r²SCAN predicts that Y3Ni13B2 [P6/mmm] has a magnetic moment per atom of 0.00 μ_B/atom. Experiment gives Y3Ni13B2 (phase not stated) a saturation moment per atom of 0.0139 μB (5 K, in 5 T, weak ferromagnetism).
r²SCAN predicts that double perovskite La2ZnRhO6 has an average volume per atom of 12.5 Å³ per atom. Experimentally, it has a volume of 12.50 Å³/atom (diffraction).
r²SCAN predicts that a neutral W vacancy in Na6WP4 [P63mc] (W-rich) (remark: ends as P on W's site beside a vacancy of P) has a change in total magnetization of 0.0 μ_B.
HSE06 gives V_O–V_Al in alpha-aluminum(III) oxide [R-3c, no. 167] (remark: the host may rearrange around v_Al–v_O(+2); another spin is within 0.1 eV) a total magnetization for charge state q = +2 of 1 μ_B.